{"compound": "La₂Cu₃Ga₆", "space_group": "P6̄2m", "method": "PET-OMat-S (machine-learned potential)", "min. optical phonon freq. at Γ (imag. as negative) [cm^-1]": 65.90}
{"compound": "CrMnAl", "space_group": "I4mm", "method": "MS1", "electronic density of states near the Fermi level (within about 0.2 eV) [states/eV per atom]": 0.551, "average v_F [10⁵ m/s]": 3.211}
{"compound": "Tl3ClBr2", "space_group": "C2/m", "system": "S substituting for Cl, 1 in 5", "method": "PET-OMAD-S (machine-learned potential)", "energy of substitution [eV]": 1.69}
{"compound": "MnHgC₄N₄S₄", "space_group": "I4̄", "method": "mTASK", "largest local spin magnetic moment μ_spin [μ_B]": 4.556}
{"compound": "Hf5CN4", "space_group": "I4/mmm", "method": "PET-OMAD-S (machine-learned potential)", "bulk modulus B [GPa]": 260}
{"compound": "Ni₂CuIn₂ (112̄0) surface", "space_group": "P3m1", "system": "8.4 Å slab", "method": "HSE", "electron work function [eV]": 4.32}
{"compound": "NbSe₂", "space_group": "Cmcm", "method": "HSE12s", "calculated band gap [eV]": 0.00, "expt.": "NbSe2 (P63/mmc): band gap 0 eV (a metal, no gap)"}
{"compound": "Ba₃ScBi₂O₉", "space_group": "P3̄m1", "system": "neutral scandium-on-barium antisite (site 2 of 2), 30-atom simulation cell", "method": "GGA-PBEsol", "electronic density of states near the Fermi level (within about 0.4 eV) [states/eV per atom]": 0.061}
{"compound": "HfMn₄Al", "space_group": "F4̄3m", "system": "iron on the manganese site, site fraction 1/16", "method": "PET-OMat-S (machine-learned potential)", "energy of substitution [eV]": 0.02}
{"compound": "BaBePH (112̄0) surface", "space_group": "P3m1", "system": "17.9 Å slab", "method": "HSE", "calculated minimum direct band gap [eV]": 2.430}
{"compound": "TiPt4Se8Te2", "space_group": "P3m1", "system": "neutral Te vacancy (site 1 of 2), 45-atom cell", "method": "r²SCAN+D3(BJ)", "average outward movement of the atoms coordinating the defect site [Å]": -0.069, "largest host-atom relaxation distance [Å]": 0.128}
{"compound": "Ta3MoAs3P", "space_group": "Cm", "method": "HSE", "electronic density of states near the Fermi level (within about 0.4 eV) [states/eV per atom]": 0.312}
{"compound": "NaBiTi₂O₆", "space_group": "P4mm", "method": "DD-RSH-CAM", "calculated maximum bandgap in the neighbourhood of the Fermi energy [eV]": 4.901, "calculated ε(lowest unoccupied) − ε(highest occupied) [eV]": 4.901, "expt.": "NaBiTi2O6 (alloy, R3c): band gap 3.26 eV (diffuse reflectance)"}
{"compound": "NaGeBiTe₃ (112̄0) surface", "space_group": "P3m1", "system": "8.6 Å slab", "method": "HSE", "mean nearest-neighbour (NN) spacing [Å]": 2.856, "film thickness (nucleus to nucleus) [Å]": 7.017, "min. internuclear distance [Å]": 2.713}
{"compound": "CaSc₂Pt₃", "space_group": "P4/mmm", "system": "nickel on the platinum site (14-fold site), site fraction 1/12", "method": "BEEF-vdW", "electronic density of states near the Fermi level (within about 0.4 eV) [states/eV per atom]": 0.546}
{"compound": "IrNiCu₄Ag", "space_group": "Cm", "method": "r²SCAN+rVV10", "remark": "doubtful: it includes the strain energy of another functional's geometry", "formation energy from the elements [eV atom⁻¹]": 0.18}
{"compound": "IrRhCoCu (112̄0) surface", "space_group": "P3m1", "system": "6.6 Å slab", "method": "GGA-PBEsol", "mean nearest-neighbour (NN) spacing [Å]": 2.469, "film thickness (nucleus to nucleus) [Å]": 5.141, "min. internuclear distance [Å]": 2.406}
{"compound": "Ta2W3MoN6", "space_group": "Cm", "method": "r²SCAN", "lattice parameter along the a axis [Å]": 12.54, "lattice parameter b [Å]": 2.889, "c-axis length [Å]": 7.605}
{"compound": "RaSr2S3", "space_group": "P-3m1", "method": "GGA-PBEsol", "min. optical phonon freq. at Γ (imag. as negative) [cm^-1]": 63.55}
{"compound": "PbVO₃Cl", "space_group": "Pnma", "system": "neutral lead interstitial, 48-atom simulation cell", "method": "r²SCAN", "largest host-atom relaxation distance [Å]": 1.672}
{"compound": "YNi₄Sn₆ (100) surface", "space_group": "I4̄2m", "system": "10.1 Å slab", "method": "r²SCAN+SOC", "remark": "doubtful: it includes the strain energy of another functional's geometry", "specific surface energy [J/m2]": 0.86}
{"compound": "W₄Ag", "space_group": "I4/m", "method": "r²SCAN", "electronic density of states near the Fermi level (within about 0.4 eV) [states/eV per atom]": 0.746}
{"compound": "Sn₂Si₅Ge₇", "space_group": "P1", "method": "r²SCAN", "lattice parameter along the a axis [Å]": 4.032, "lattice parameter b [Å]": 9.032, "c-axis length [Å]": 9.873}
{"compound": "Fe₂Co₂Ni (112̄0) surface", "space_group": "R3m", "system": "6.2 Å slab", "method": "EAM (force field)", "specific surface energy [J/m2]": 2.02}
{"compound": "CaRuFeSi2", "space_group": "I-4m2", "system": "neutral Ru vacancy, 25-atom cell", "method": "HISS", "remark": "doubtful: the cells may be in different spin or electronic states, so their differences needn't come from the stated change", "electronic density of states near the Fermi level (within about 0.4 eV) [states/eV per atom]": 0.263}
{"compound": "SiN₂ (001) surface", "space_group": "Pa3̄", "system": "8.9 Å slab", "method": "r²SCAN", "specific surface energy [J/m2]": 2.51}
{"compound": "In2Ga4AlSb7", "space_group": "Imm2", "method": "HSE", "calculated maximum bandgap in the neighbourhood of the Fermi energy [eV]": 0.631, "calculated ε(lowest unoccupied) − ε(highest occupied) [eV]": 0.631}
{"compound": "ordered Mg₀.₅Cd₂.₅La₄Ge", "space_group": "I4/mmm", "method": "GGA-PBEsol", "formation energy from the elements [eV atom⁻¹]": -0.40}
{"compound": "Sc₃SeS₂ (100) surface", "space_group": "Immm", "system": "7.4 Å slab", "method": "HSE", "remark": "doubtful: it includes the strain energy of another functional's geometry", "specific surface energy [J/m2]": 0.96}
{"compound": "RhCoPt2", "space_group": "R-3m", "system": "(11-20) surface, 8.1 Å film", "method": "LDA", "calculated band gap [eV]": 0.00}
{"compound": "Ti₃Pd₅", "space_group": "P4/mmm", "system": "cadmium on the palladium site (next to 2 Pd and 8 Ti), site fraction 1/20", "method": "GGA-PBEsol", "electronic density of states near the Fermi level (within about 0.4 eV) [states/eV per atom]": 0.758}
{"compound": "TaMo10", "space_group": "C2/m", "system": "(110) surface, 8.3 Å film", "method": "rev-vdW-DF2", "electron work function [eV]": 3.71}